First-principles data

PtSn4-type IrSn4
functional: SevenNet-0 (machine-learned potential)
formation energy: -0.23 eV per atom

ordered Sn0.5Si0.5O2 (space group Pc), +2% uniaxial strain along [010]
functional: DFT (PBEsol)
volume: 17.5 Å³ per atom

PbZnSe2 (space group R-3m), on the lattice of PbCdSe2
functional: DFT-LDA
calculated band gap: 0.00 eV

rhombohedral BaTiO3 (space group R3m), +2% biaxial strain in the (0001) plane
functional: MACE-MPA-0 (machine-learned potential)
energy relative to the unstrained cell: 8.916 meV/atom
mean in-plane stress, positive in tension: 5.004 GPa

zinc-blende InP, +2% uniaxial strain along [111]
functional: PET-MAD-S 1.6+D3(BJ) (machine-learned potential)
lowest optical phonon at the zone centre (negative if imaginary): 290.0 cm⁻¹

TiCoSi (space group Pnma)
functional: optB88-vdW
density of states within about 0.4 eV of the Fermi level: 0.810 states/eV per atom

In (space group R-3m)
functional: DFT (PBE)
remark: doubtful: it relaxed to a cell whose proportions differ from the given one's by over 8%
volume: 27.4 Å³ per atom
experiment: In (I4/mmm): volume 26.14 Å³/atom (diffraction)

Mo2RuN3 (space group Cmc21)
functional: DFT (PBE)
density of states within about 0.4 eV of the Fermi level: 0.518 states/eV per atom

rutile NbO2 (space group P42/mnm)
functional: DFT (PBEsol)
elastic constant C33: 370.9 GPa
elastic constant C44: 92.42 GPa
Poisson's ratio (Hill average): 0.326
longitudinal speed of sound in a polycrystal: 8.084 km/s
transverse speed of sound in a polycrystal: 4.104 km/s
elastic Debye temperature: 604.1 K
experiment: NbO2 (low-temperature phase (distorted rutile), I41/a): Debye temperature 596 K (from elastic constants); NbO2 (tetragonal, I41/a): Poisson's ratio 0.318 (298 K, Hill average from single-crystal constants, ultrasonic pulse), longitudinal speed of sound 7.877 km/s (298 K, Hill average from single-crystal constants, ultrasonic pulse), transverse speed of sound 4.041 km/s (296 K, Hill average from single-crystal constants, ultrasonic pulse)

SnGeO4 (space group P2/c), +2% biaxial strain in the (001) plane
functional: WC
energy relative to the unstrained cell: 8.625 meV/atom
mean in-plane stress, positive in tension: 6.076 GPa

HfTiN2 (space group P4/mmm), +0.8% uniaxial strain along [110]
functional: r2SCAN meta-GGA
remark: without LO-TO splitting
highest zone-center phonon frequency: 569 cm⁻¹

ReO3-type AlF3
functional: r2SCAN meta-GGA
mean electron effective mass: 0.57 electron masses

ordered Sc0.5In0.5N (space group P3m1), on the lattice of ScGaN2
functional: DFT (PBEsol)
lowest optical phonon at the zone centre (negative if imaginary): 103.4 cm⁻¹
mean electronic relative permittivity: 6.518

ordered Hg0.5Zn0.5S (space group P3m1), -1.2% biaxial strain in the (0001) plane
functional: DFT (PBEsol)
strain normal to the (0001) plane: 0.900 %

PdIn3 (space group I4/mmm)
functional: optB88-vdW
calculated band gap: 0.00 eV

TiPtNi2Si8 (space group Cmmm)
functional: PET-OMat-S (machine-learned potential)
volume: 14.8 Å³ per atom